Computed values

* Ir1 P1 S1 in Pmn2_1: DFT (LDA) average volume per atom 15.1 Å³/atom
* GeSi4C5 in R3m, +3% biaxial strain in the (0001) plane: DFT (LDA) conduction-band effective mass 0.32 mₑ
* Bi1 Se4 V1 in P-6m2, +1.5% biaxial strain in the (0001) plane, other dimensions held: PBE+D3(BJ) net spin moment 0.17 μB per atom
* ordered Ge0.75Sn0.25 in R3m, +1.5% uniaxial strain along [11-20]: DFT-PBE unit-cell parameter c 20.76 Å, theoretical density 5.143 g/cm^3, ⟨d_NN⟩ 2.549 Å, shortest bond length from Ge to its first coordination sphere 2.497 Å, maximum first-shell Ge–neighbour separation r_max 2.689 Å, mean transverse normal strain -0.339 %
* Ba1 Hg2 O5 Sn1 in P3m1, on the lattice of PbHg2SnO5: r2SCAN+D3(BJ) ⟨d_NN⟩ 2.260 Å, mean distance d_avg of the 6 nearest atoms from the Ba site 2.616 Å
* ordered In0.5Ga0.5 in Aem2, -1.2% uniaxial strain along [001]: DFT (LDA) calculated electronic band gap 0.00 eV
* 1T-HfS2 in P-3m1, +0.8% biaxial strain in the (0001) plane: PBE+D3(BJ) calculated electronic band gap 0.91 eV [lab value: unstrained HfS2 (1T, CdI2-type, P-3m1): band gap 1.99 eV (300 K, optical absorption)]
* Ba2FeTaO6 in P4/mmm, spins alternating (100) planes: DFT-PBE density of states within about 0.4 eV of the Fermi energy 0.161 states/eV per atom, maximum site-projected spin moment 3.500 Bohr magnetons, relative energy vs. the run started from ferromagnetic order -27.69 meV per Fe atom
* monoclinic WO3 in P2_1/c: DFT-PBEsol (remark: doubtful) directional harmonic mean hole mass ⟨1/m_h*⟩⁻¹ 1.875 mₑ
* Ga1 In1 O3 in R-3: GW (G₀W₀@PBE) calculated electronic band gap 2.75 eV [lab value: Ga1 In1 O3 (β-Ga2O3 type, C2/m): band gap 3.3 eV (approximate)]
* CoTiO3 in R-3, +1.5% biaxial strain in the (10-10) plane: MACE-MPA-0 (machine-learned potential) average volume per atom 10.8 Å³/atom [lab value: unstrained CoTiO3 (R-3): volume 10.27 Å³/atom (diffraction)]
* α-HgS, -2.25% biaxial strain in the (10-10) plane: PBE+D3 directional harmonic mean hole mass ⟨1/m_h*⟩⁻¹ 0.825 mₑ
* Al1 As1, -0.75% uniaxial strain along [111]: GFN1-xTB (tight binding) (remark: without LO-TO splitting) highest phonon wavenumber at q = 0 (without LO–TO splitting) 342 1/cm [lab value: unstrained Al1 As1 (zinc blende, F-43m): highest zone-centre phonon 363 cm⁻¹ (Raman)]
* SnSi2O6 in C222: HSE06@PBE calculated minimum direct energy gap 5.234 eV
* Al11 Ni1 Ta4 in C222: DFT (LDA) average volume per atom 15.0 Å³/atom
* Co9 Nb1 Ta1 Ti1 in P4mm, +0.8% biaxial strain in the (001) plane: DFT-PBEsol density of states within about 0.4 eV of the Fermi energy 1.169 states/eV per atom, energy difference ΔE with respect to the unstrained lattice 1.620 meV atom⁻¹, ⟨σ_∥⟩ (tension positive) 2.990 GPa
* Cd2 O7 Sb2 in C2/m: PW91 (remark: doubtful: it includes the strain energy of another functional's geometry) formation energy from the elements -1.28 eV atom⁻¹
* Na2 O4 W1 in Fd-3m, -1.5% uniaxial strain along [111]: DFT (r2SCAN) directional harmonic mean hole mass ⟨1/m_h*⟩⁻¹ 4.618 mₑ, energy difference ΔE with respect to the unstrained lattice 0.749 meV atom⁻¹, tension-positive uniaxial stress -1.189 GPa
* Bi-IV, -0.5% biaxial strain in the (100) plane: DFT-PBEsol density of states within about 0.2 eV of the Fermi energy 0.542 states/eV per atom, ⟨σ_∥⟩ (tension positive) -0.410 GPa
* Al1 As1 In1 P1 in R3m: HSE06@PBE calculated minimum direct energy gap 1.973 eV
* Al1 B3 N4 in Pmm2: HSE06@PBE calculated electronic band gap 3.94 eV
* O2 Ti1 in P3_121, +2.4% biaxial strain in the (0001) plane: DFT-PBEsol average volume per atom 20.0 Å³/atom [lab value: unstrained O2 Ti1 (P42/mnm): volume 10.38 Å³/atom (diffraction)]
* rocksalt ScN: DFT-PBEsol theoretical density 4.377 g/cm^3, ⟨d_NN⟩ 2.236 Å, lattice constant a 4.473 Å, mean distance d_avg of the 6 nearest atoms from the Sc site 2.236 Å [lab value: density 4.21 g/cm³ (cubic, theoretical density), a = 4.505 Å (NaCl type)]
* O3 Pb1 Zr1 in P4mm, +1.5% biaxial strain in the (100) plane: PW91 energy difference ΔE with respect to the unstrained lattice 3.896 meV atom⁻¹, ⟨σ_∥⟩ (tension positive) 2.781 GPa
* HgO in P3221: PBE+D3(BJ) calculated electronic band gap 1.18 eV [lab value: HgO (Pnma): band gap 2.2 eV]
* ordered Ge0.5Si0.5O2 in Cmmm, +2.4% uniaxial strain along [100]: HSE03 calculated minimum direct energy gap 4.288 eV
* Ag2 Mg1 Sc1 in Fm-3m, -1.2% biaxial strain in the (110) plane: PET-OMAD-S (machine-learned potential) average volume per atom 18.1 Å³/atom
* cotunnite HfO2 in Pnma, +1% biaxial strain in the (010) plane: DFT-PBEsol calculated minimum direct energy gap 3.194 eV [lab value: unstrained HfO2 (phase not stated): smallest direct gap 5.9 eV]
* Al2 N1 P1 in P-6m2: PBE+D3(BJ) lowest zone-center optical phonon frequency (negative if imaginary) -308.3 1/cm
* Mo1 Nb1 S8 Sn2 in Pmm2: SCAN density of states within about 0.4 eV of the Fermi energy 0.362 states/eV per atom
* Co in Fm-3m: PET-OMat-S (machine-learned potential) VRH shear modulus G 97.32 GPa, Young's modulus (Voigt–Reuss–Hill average) 244.9 GPa, second-order elastic constant C11 240.7 GPa, second-order elastic constant C12 132.7 GPa, second-order elastic constant C44 144.3 GPa, ν_H 0.258 [lab value: Young's modulus 199.7 GPa (β (fcc), 298 K), C11 225 GPa (298 K), C12 160 GPa (298 K), C44 92 GPa (298 K), Poisson's ratio 0.337 (β (fcc), 298 K); Co (P63/mmc): shear modulus 77 GPa (polycrystal, 298 K)]
* Ni, spins alternating (111) planes: DFT-PBE net spin moment 0.00 μB per atom [lab value: Ni (fcc, Fm-3m): saturation moment per atom 0.606 μB (0 K)]